DFT-PBEsol predicts that MoIr intermetallic [P-6m2] has a volumetric mass density of 16.49 g cm⁻³, a mean nearest-neighbour distance of 2.727 angstrom, a unit-cell parameter a of 2.748 angstrom, a c of 4.437 angstrom and an average nearest-neighbor distance at the 12-coordinate Ir site of 2.738 angstrom. Experimentally, BaTiO3 (Amm2) has a = 3.99, b = 5.669, c = 5.682 Å (diffraction, on the paper's own axes). Experimentally, BaTiO3 (perovskite type) has a density of 6.039 g/cm³ (X-ray cell volume). DFT-PBE gives BaTiO3 [Amm2] a volumetric mass density of 5.715 g cm⁻³, a mean nearest-neighbour distance of 2.069 angstrom, a unit-cell parameter a of 3.982 angstrom, a length of lattice vector b of 5.808 angstrom, a c of 5.859 angstrom and a mean radius of the first coordination shell around the oxygen site of 1.927 angstrom. DFT (r2SCAN) predicts that SnGe2Te3 [P4/mmm] has a volumetric mass density of 6.245 g cm⁻³, a mean nearest-neighbour distance of 3.010 angstrom, a unit-cell parameter a of 4.331 angstrom, a c of 18.34 angstrom and an average nearest-neighbor distance at the 6-coordinate Te site of 3.060 angstrom. DFT-PBEsol gives the titanium niobium selenide TiNbSe4 [Cmmm] a volumetric mass density of 5.673 g cm⁻³, a mean nearest-neighbour distance of 2.497 angstrom, a unit-cell parameter a of 8.761 angstrom, a length of lattice vector b of 8.875 angstrom, a c of 3.439 angstrom and an average nearest-neighbor distance at the 3-coordinate Se site of 2.531 angstrom. DFT-PBE gives Co3Mn3AsP2 [P-62m] a volumetric mass density of 7.437 g cm⁻³, a mean nearest-neighbour distance of 2.305 angstrom, a unit-cell parameter a of 5.911 angstrom, a c of 3.531 angstrom and an average nearest-neighbor distance at the 12-coordinate Co site of 2.572 angstrom. DFT-PBE predicts that the cesium thallium lead iodide Cs2TlPb3I9 [P-3m1] has a volumetric mass density of 4.774 g cm⁻³, a mean nearest-neighbour distance of 3.398 angstrom, a unit-cell parameter a of 9.009 angstrom, a c of 11.06 angstrom and an average nearest-neighbor distance at the 12-coordinate Tl site of 4.439 angstrom. DFT-PBE gives cubic NbSrO3 (-0.5% uniaxial strain along [110]) a volumetric mass density of 5.671 g cm⁻³, a mean nearest-neighbour distance of 2.195 angstrom, a minimum distance from O to its nearest neighbors of 2.029 angstrom, a maximum first-shell bond length around oxygen of 2.033 angstrom and an average lateral strain of 0.167 %. Experiment gives BeS (cubic, F-43m) a density of 2.37 g/cm³ (theoretical density). DFT-PBEsol gives wurtzite BeS [P63mc] a volumetric mass density of 2.402 g cm⁻³, a mean nearest-neighbour distance of 2.095 angstrom, a unit-cell parameter a of 3.413 angstrom, a c of 5.627 angstrom and an average nearest-neighbor distance at the 4-coordinate Be site of 2.097 angstrom. DFT-PBEsol gives Cd4Mg2S3Te3 [P3m1] a volumetric mass density of 4.722 g cm⁻³, a mean nearest-neighbour distance of 2.592 angstrom, a unit-cell parameter a of 4.322 angstrom, a c of 21.25 angstrom and an average nearest-neighbor distance at the 4-coordinate Cd site of 2.683 angstrom. DFT (r2SCAN) gives TiNbCSi [R3m] a volumetric mass density of 5.524 g cm⁻³, a mean nearest-neighbour distance of 2.287 angstrom, a unit-cell parameter a of 3.080 angstrom, a c of 19.85 angstrom and an average nearest-neighbor distance at the 3-coordinate Ti site of 2.102 angstrom. Experimentally, Pd2CuSn (cabriite, Pmmm) has a density of 11.1 g/cm³. DFT (r2SCAN) predicts that Pd2CuSn intermetallic [P-6m2] has a volumetric mass density of 9.106 g cm⁻³, a mean nearest-neighbour distance of 2.618 angstrom, a unit-cell parameter a of 3.871 angstrom, a c of 5.552 angstrom and an average nearest-neighbor distance at the 8-coordinate Pd site of 2.667 angstrom. DFT (r2SCAN) predicts that the lead hafnium oxide PbHfO3 [P4mm] has a volumetric mass density of 10.08 g cm⁻³, a mean nearest-neighbour distance of 2.137 angstrom, a unit-cell parameter a of 4.119 angstrom and an average nearest-neighbor distance at the 5-coordinate Hf site of 2.059 angstrom. DFT (LDA) gives the hafnium zirconium selenide HfZr2Se6 [Immm] a volumetric mass density of 6.999 g cm⁻³, a mean nearest-neighbour distance of 2.731 angstrom, a unit-cell parameter a of 4.094 angstrom, a length of lattice vector b of 6.589 angstrom, a c of 14.69 angstrom and an average nearest-neighbor distance at the 4-coordinate Se site of 2.797 angstrom. DFT-PBE predicts that W2Ru [P-3m1] has a volumetric mass density of 16.69 g cm⁻³, a mean nearest-neighbour distance of 2.696 angstrom, a unit-cell parameter a of 4.423 angstrom, a c of 2.753 angstrom and an average nearest-neighbor distance at the 8-coordinate Ru site of 2.738 angstrom. DFT-PBEsol predicts that Hg7S5Se2 [I-4m2] has a volumetric mass density of 7.731 g cm⁻³, a mean nearest-neighbour distance of 2.567 angstrom, a unit-cell parameter a of 4.218 angstrom and an average nearest-neighbor distance at the 4-coordinate Hg site of 2.580 angstrom. DFT-PBEsol gives the gallium scandium oxide Ga3ScO6 [Cm] a volumetric mass density of 5.205 g cm⁻³, a mean nearest-neighbour distance of 1.879 angstrom, a unit-cell parameter a of 12.54 angstrom, a length of lattice vector b of 3.109 angstrom, a c of 5.884 angstrom and a lattice parameter β (conventional cell) of 103.2 degrees. DFT-PBE gives TiCoMoAl intermetallic [F-43m] a volumetric mass density of 6.579 g cm⁻³, a mean nearest-neighbour distance of 2.660 angstrom, a unit-cell parameter a of 6.144 angstrom and an average nearest-neighbor distance at the 8-coordinate Co site of 2.660 angstrom. DFT-PBE predicts that ZnSeO4 [P2/c] has a volumetric mass density of 5.443 g cm⁻³, a mean nearest-neighbour distance of 1.821 angstrom, a unit-cell parameter a of 4.685 angstrom, a length of lattice vector b of 5.624 angstrom, a c of 4.851 angstrom and a lattice parameter β (conventional cell) of 96.02 degrees. DFT-PBE gives PdNiCuAg intermetallic [Cm] a volumetric mass density of 9.873 g cm⁻³, a mean nearest-neighbour distance of 2.639 angstrom, a unit-cell parameter a of 8.760 angstrom, a length of lattice vector b of 2.746 angstrom, a c of 4.783 angstrom and a lattice parameter β (conventional cell) of 100.3 degrees. Experiment gives Sb (R-3m) a density of 6.697 g/cm³ (α (rhombohedral), 299 K) and a = 4.3, c = 11.252 Å (A7, alpha-arsenic type). DFT-PBEsol gives rhombohedral Sb [R-3m] a volumetric mass density of 6.761 g cm⁻³, a mean nearest-neighbour distance of 2.930 angstrom, a unit-cell parameter a of 4.325 angstrom, a c of 11.07 angstrom and an average nearest-neighbor distance at the 6-coordinate Sb site of 3.116 angstrom. DFT-PBEsol gives the manganese gallium aluminum carbide Mn4GaAlC2 [P-6m2] a volumetric mass density of 6.592 g cm⁻³, a mean nearest-neighbour distance of 2.109 angstrom, a unit-cell parameter a of 2.849 angstrom, a c of 12.20 angstrom and an average nearest-neighbor distance at the 3-coordinate Mn site of 1.946 angstrom. DFT-PBE predicts that the potassium iridium molybdenum oxide K2IrMoO6 [P4/mmm] has a volumetric mass density of 6.255 g cm⁻³, a mean nearest-neighbour distance of 2.109 angstrom, a unit-cell parameter a of 3.962 angstrom, a c of 7.820 angstrom and an average nearest-neighbor distance at the 6-coordinate Ir site of 1.992 angstrom. DFT-PBE predicts that BiPb2PS6 [C2/m] has a volumetric mass density of 5.934 g cm⁻³, a mean nearest-neighbour distance of 2.472 angstrom, a unit-cell parameter a of 11.49 angstrom, a length of lattice vector b of 6.842 angstrom, a c of 7.076 angstrom and a lattice parameter β (conventional cell) of 121.5 degrees. DFT-PBE gives ordered Co2Si0.75Ge0.25 [Pm] (spins alternating (010) planes) a volumetric mass density of 8.025 g cm⁻³ and a mean nearest-neighbour distance of 2.318 angstrom.